Simulation summary

According to MACE-MPA-0 (machine-learned potential), ordered Ga0.875Al0.125N (P3m1) (ε_biax = +2% in the (0001) plane) has a volume of 11.9 Å³/atom. At the CHGNet 0.3.0 (machine-learned potential) level, Al1 Ga2 In1 P4 (Pm) shows a volume of 21.9 Å³/atom. According to EAM (force field), Ag3 Ni1 (P4/mmm) has a volume of 15.9 Å³/atom. At the r²SCAN+D3(BJ)-ATM level, lisitsynite (KBSi2O6) (external pressure of 4.5 GPa) shows a volume of 11.4 Å³/atom. Experiment gives KBSi2O6 (P212121) at ambient pressure a volume of 12.23 Å³/atom (diffraction). According to DFT-PBE, Mn1 O6 Sr2 Ti1 (P4/mmm) (external pressure of 12 GPa) (remark: not the ground state) has a volume of 11.1 Å³/atom. At the DFT-PBEsol level, Ag3 Au3 Ga2 (P-6m2) shows a volume of 16.6 Å³/atom. At the MACE-MPA-0 (machine-learned potential) level, HfNiSi2 (Pmn21) (+1.5% uniaxial strain along [100]) shows a volume of 14.1 Å³/atom. At the MACE-MPA-0 (machine-learned potential) level, Ce1 Co2 Ge1 Si1 (I4mm) shows a volume of 15.8 Å³/atom. At the DFT-PBEsol level, cubic SrTiO3 (Pm-3m) (-0.75% biaxial strain in the (001) plane) shows a volume of 11.7 Å³/atom. As measured, unstrained SrTiO3 (Pm-3m) has a volume of 11.85 Å³/atom (diffraction). According to DFT-PBEsol, YSc2InN4 (P2/m) has a volume of 12.4 Å³/atom. At the DFT-PBEsol level, Ce2 Hf1 O6 (Immm) (under uniaxial strain of +1% in the [100] direction) shows a volume of 12.3 Å³/atom. According to DFT-PBEsol, CoGe2 (Cmce) (at 4 GPa) has a volume of 13.7 Å³/atom. According to DFT-PBE, SrAl3Ga (F222) has a volume of 22.3 Å³/atom. According to SevenNet-0 (machine-learned potential), Co4 Nb1 W1 (F-43m) has a volume of 12.5 Å³/atom. According to PW91, RuNiAl2 (P4/mmm) (-0.8% uniaxial strain along [001]) has a volume of 12.9 Å³/atom. At the PW91 level, cubic boron monoarsenide shows a volume of 14.0 Å³/atom. As measured, BAs (F-43m) has a volume of 13.63 Å³/atom (diffraction). According to DFT-PBEsol, Cl6 Cs2 Cu1 Sc1 (P-3m1) has a volume of 26.8 Å³/atom. According to MACE-MPA-0 (machine-learned potential), Ti2NbVN4 (C2/m) has a volume of 9.6 Å³/atom. At the DFT (r2SCAN) level, cubic SrZrO3 (Pm-3m) shows a volume of 14.3 Å³/atom. Experimentally, SrZrO3 (Pnma) has a volume of 13.79 Å³/atom (diffraction). According to PET-MAD-S 1.6 (machine-learned potential), Cl1 N1 Pb2 (R-3m) has a volume of 22.9 Å³/atom. According to rev-vdW-DF2, ordered Sb2Se0.5Te2.5 (R-3m) has a volume of 31.7 Å³/atom. According to PET-OMat-S+D3(BJ) (machine-learned potential), rock-salt NaCl (external pressure of 1 GPa) has a volume of 20.9 Å³/atom. Experimentally, NaCl (Fm-3m) at ambient pressure has a volume of 22.43 Å³/atom (diffraction). According to DFT (LDA), Pt2 S2 Se1 Te1 (Cm) has a volume of 19.1 Å³/atom. At the DFT-PBEsol level, ordered Mg0.5Cd0.5Te (P-4m2) shows a volume of 33.7 Å³/atom. According to DFT-PBEsol, Co1 Cu2 Ti1 (P4mm) (ε_biax = +1.5% in the (001) plane) has a volume of 12.3 Å³/atom. According to DFT-PBEsol, Ba1 O9 Ru3 Sr2 (P4/mmm) (ε_biax = +0.8% in the (100) plane) has a volume of 12.3 Å³/atom. According to DFT-PBE, MnFeNi2 (Pmmm) (-2.4% uniaxial strain along [001]) has a volume of 11.7 Å³/atom. At the MACE-MPA-0 (machine-learned potential) level, ferroelectric lithium metaniobate shows a volume of 11.2 Å³/atom. Experimentally, LiNbO3 (R3c) has a volume of 10.62 Å³/atom (293 K, diffraction). According to DFT (r2SCAN), hexagonal-diamond germanium (P63/mmc) (external pressure of 1.5 GPa) has a volume of 22.4 Å³/atom. Experiment gives Ge (Fd-3m) at ambient pressure a volume of 22.64 Å³/atom (298 K, diffraction). At the DFT-PBE level, cubic CsPbF3 (Pm-3m) (-0.75% biaxial strain in the (001) plane) shows a volume of 23.3 Å³/atom. Experiment gives unstrained CsPbF3 (Pm-3m) a volume of 22.12 Å³/atom (diffraction). According to DFT-PBE, Cu1 O6 Sn2 Zn1 (R3) has a volume of 11.8 Å³/atom. According to SevenNet-l3i5 (machine-learned potential), Fe5Co4Pt2Ni3 (P4mm) (remark: doubtful: it relaxed to a cell whose proportions differ from the given one's by over 8%) has a volume of 11.9 Å³/atom.